Computed values

Within r²SCAN, SC16 GaAs in Pa-3 is found to have an average Ga Bader charge of 0.72 e and an average As Bader charge of -0.72 e.
RbNa2Cu3As2 in R-3m was studied in r²SCAN shifted to the HSE06 gap, where its calculated energy difference ΔE (absorption onset minus band gap) equals 0.01 eV, its photon energy at which the direct absorption coefficient reaches 10 μm⁻¹ equals 1.91 eV, its α at 589 nm (direct transitions only) equals 18 per μm and its limiting efficiency of a 0.5-micrometre-thick solar cell based on the direct absorption spectrum equals 32.6 %.
Hg3Te2Cl2 in I213 was studied in HSE06, where its calculated Eg (direct) equals 2.86 eV, its calculated band-gap energy (incl. SOC) equals 2.72 eV and its calculated direct band gap with SOC equals 2.72 eV. In the lab, it shows a smallest direct gap of 2.82 eV (295 K, absorption edge) and a band gap of 2.63 eV (295 K, absorption edge).
Sc2AgZn in Fm-3m was studied in r²SCAN, where its reflectance at a wavelength of 450 nm equals 43 %, its reflectance at a wavelength of 550 nm equals 39 %, its reflectance at a wavelength of 633 nm equals 44 % and its reflectance at a wavelength of 650 nm equals 44 %.
Within r²SCAN, huntite-type LuAl3(BO3)4 is found to have a ⟨V_Bader⟩(Lu) of 12.1 Å^3, a ⟨V_Bader⟩(Al) of 3.2 Å^3, a ⟨V_Bader⟩(B) of 1.4 Å^3 and a ⟨V_Bader⟩(O) of 12.6 Å^3.
C18H5F5 in P-1 was studied in r²SCAN+rVV10, where its formation energy per atom equals -0.08 eV atom⁻¹.
Within r²SCAN, Sr2Ag in I4/mcm is found to have a product of resistivity and electron mean free path along the least favourable axis of 19.6 ×10⁻¹⁶ Ω m².
Ba2Au2Al in C2/m was studied in r²SCAN, where its shear modulus μ equals 10.4 GPa, its modulus of elasticity equals 28.1 GPa, its Poisson's ratio ν equals 0.35, its D_calc equals 7.56 g cm⁻³, its inverse volume compressibility equals 29.0 GPa and its universal anisotropic index equals 1.5.